First-principles data

Al4GeSiO10 [Amm2], neutral O vacancy (site 5 of 6), 48-atom cell | GW (G0W0 from r2SCAN) | calculated widest gap near the Fermi level: 6.651 eV | calculated gap between filled and empty levels: 6.651 eV
fergusonite YNbO4 [C2/c], Si substituting for O (4-fold site), 1 in 16 | r2SCAN0 | calculated widest gap near the Fermi level: 2.676 eV | calculated gap between filled and empty levels: 2.292 eV; vs experimental value: undoped YNbO4 (C2/c): band gap = 4.1 eV (powder, absorption edge and luminescence excitation)
HfTaFe4 [F-43m] | r2SCAN+rVV10 | density of states within about 0.4 eV of the Fermi level: 0.696 states/eV per atom | spin polarisation near the Fermi level: -1.02 % | largest spin moment on one atom: 2.329 μB
orthorhombic ordered Sn0.75Ge0.25O2 (010) surface [Immm, #71], 9.9 Å thick film | HSEsol | electron affinity: 6.41 eV
tetragonal V-Rh-Ga compound V2RhGa [I4/mmm, #139], gallium-site zinc (Zn_{Ga}), 1 in every 8 substituted | PBEsol | density of states within about 0.4 eV of the Fermi level: 0.786 states/eV per atom
tetragonal Ag-Cu compound Ag3Cu2 [P4/nmm, #129] | HSE12 | calculated band gap: 0.00 eV
monoclinic Ti-Fe-Co compound Ti12FeCo3 [C2/m, #12] | r2SCAN | density of states within about 0.4 eV of the Fermi level: 1.102 states/eV per atom | energy of mixing from Ti3Fe and Ti3Co in the Immm structure: 2.623 meV/atom
tetragonal Pd-Ni-Au compound Pd2NiAu [P4/mmm, #123] | HSE06 | density of states within about 0.2 eV of the Fermi level: 0.381 states/eV per atom | spin polarisation near the Fermi level: -44.16 % | largest spin moment on one atom: 1.401 μB